Computed values

## Ba2GaNbO6 (Fm-3m)
DFT (LDA) results
calculated smallest direct gap: 3.273 eV

## K2MgCdSb2 (P-4m2)
PET-OMAD-S (machine-learned potential) results
elastic constant C44: 11.10 GPa
Poisson's ratio (Hill average): 0.249
longitudinal speed of sound in a polycrystal: 3.193 km/s
transverse speed of sound in a polycrystal: 1.846 km/s
elastic Debye temperature: 194.5 K

## CsRbThSnS4 (P2/m)
DFT-HSE06 results
calculated smallest direct gap: 2.292 eV

## Ga2Al3P5 (R3m), at 1 GPa
DFT-PBEsol results
calculated smallest direct gap: 1.972 eV

## WRh2Al (I4/mmm)
MACE-MPA-0 (machine-learned potential) results
shear modulus (Hill average): 80.26 GPa
Young's modulus (Hill average): 217.0 GPa
elastic constant C11: 305.2 GPa
elastic constant C12: 221.0 GPa
elastic constant C13: 196.7 GPa
elastic constant C33: 358.6 GPa

## Sn5SSeTe3 (Cm)
PET-MAD-S 1.6 (machine-learned potential) results
formation energy: -0.33 eV/atom

## Mo4Al3Pt (Fmm2)
rev-vdW-DF2 results
calculated band gap: 0.00 eV

## Ba2HfO4 (Pbam)
HSE12 results
calculated smallest direct gap: 4.947 eV
hole mass (harmonic mean over directions): 1.322 m_e
shear modulus (Hill average): 46.18 GPa
Young's modulus (Hill average): 121.3 GPa
Poisson's ratio (Hill average): 0.313
longitudinal speed of sound in a polycrystal: 4.811 km/s

## In3GaP4 (P3m1)
B1WC results
calculated smallest direct gap: 1.311 eV
experiment: In0.75Ga0.25P (P63mc): band gap = 1.6 eV (nanostructure, 10 K, photoluminescence assigned to band-to-band emission)

## Co2Al2Si (P-3m1), +2% [0001] uniaxial strain
DFT-r2SCAN results
remark: without LO-TO splitting
highest zone-center phonon: 391 cm-1

## Hf2ZrSe5Te (Cm)
r2SCAN+D3(BJ) results
formation energy: -1.46 eV/atom

## RbMgAgTe2 (I-4m2), +0.5% [001] uniaxial strain
DD-r2SCANH results
calculated smallest direct gap: 2.999 eV

## Rb2Li2ThO4 (C2/m)
DFT-PBEsol results
lowest optical phonon at the zone centre (negative if imaginary): 52.42 cm⁻¹
mean electronic relative permittivity: 3.327
long-wavelength refractive index (mean over directions): 1.824

## Lu2ScCo3C6 (C2)
MACE-MPA-0 (machine-learned potential) results
volume: 11.2 Å³/atom

## LaIrSiO (P4/nmm)
DFT-PBEsol results
lowest optical phonon at the zone centre (negative if imaginary): 98.30 cm⁻¹

## Fe4Ni5 (I4/mmm)
DFT-PBEsol results
lowest optical phonon at the zone centre (negative if imaginary): 156.8 cm⁻¹

## Ta5Ru (Cmmm)
DFT-r2SCAN results
lattice constant a: 4.641 Å
lattice constant b: 13.74 Å
lattice constant c: 3.220 Å
density: 16.26 g/cm³
mean distance to the nearest neighbour: 2.775 Å

## TaSi5Mo2Ru4 (I4/mmm)
DFT-PBEsol results
bulk modulus: 261 GPa

## Fr6Se2IBr (P-6m2)
r2SCAN+D4 results
remark: doubtful: it includes the strain energy of another functional's geometry
formation energy: -1.37 eV/atom

## Zr4RuPd (P4/mmm)
DFT-r2SCAN results
resistivity at 300 K: 32.7 μΩ cm

## SrPtO3 (Imma), biaxially strained by -1% in the (100) plane
DFT-HSE06 results
remark: without LO-TO splitting
highest zone-center phonon: 720 cm-1

## YZrSn4 (F-43m)
DFT-r2SCAN results
volume: 25.8 Å³/atom

## Au2Ag3 (I4/mmm), at 3 GPa
DFT-r2SCAN results
lowest optical phonon at the zone centre (negative if imaginary): 75.73 cm⁻¹

## MgTlBi (F-43m)
PET-OMat-S (machine-learned potential) results
remark: without LO-TO splitting
highest zone-center phonon: 173 cm-1